DFT results

In5As3S3 in Cm by DFT (r2SCAN) → cell volume per atom 28.1 A^3/atom
CuHg2AlTe4 in Pmn2_1 by DFT (r2SCAN) → cell volume per atom 31.2 A^3/atom
CdAlSbTe in Pca2_1 by DFT (r2SCAN) → cell volume per atom 32.0 A^3/atom
ordered Mg0.5Hg0.5Se in I-42d by DFT (r2SCAN) → cell volume per atom 27.8 A^3/atom
PtGeSe in Pca21 by r²SCAN+rVV10 → cell volume per atom 18.4 A^3/atom [measured: volume = 18.24 Å³/atom (diffraction)]
YSc4Zr in Amm2 by DFT (PBEsol) → cell volume per atom 24.5 A^3/atom
Fe2Zn3 in I4/mmm by r²SCAN+rVV10 → cell volume per atom 12.9 A^3/atom
Ba5Hf4S13 in I4/mmm by r²SCAN+rVV10 → cell volume per atom 25.4 A^3/atom
AgCO3 in C2/c by DFT (r2SCAN) → cell volume per atom 11.7 A^3/atom
ordered Mg0.5Cd0.5Se in P-4m2 by HSEsol → cell volume per atom 26.9 A^3/atom
TbTi2Ga4 in I4/mmm by DFT (r2SCAN) → cell volume per atom 17.7 A^3/atom
galenobismutite (PbBi2S4) by DFT (r2SCAN) → cell volume per atom 26.1 A^3/atom [measured: volume = 25.19 Å³/atom (diffraction)]